crystal & symmetry & case & theory & cell volume per atom [A^3/atom] & lab value \\
\hline
ZnInAlO4 & Imma & - & PET-OMat-S (machine-learned potential) & 11.5 & - \\
Ru4Ir & Cm & +1.5% uniaxial strain along [010] & DFT-PBEsol & 13.6 & - \\
CaIrO3 & Cmcm & +0.5% biaxial strain in the (001) plane & DFT-PBE & 11.7 & unstrained CaIrO3 (Cmcm): volume = 11.34 Å³/atom (298 K, diffraction) \\
Ag$_{2}$PbZrS$_{4}$ & #12 & - & DFT-PBEsol & 22.1 & - \\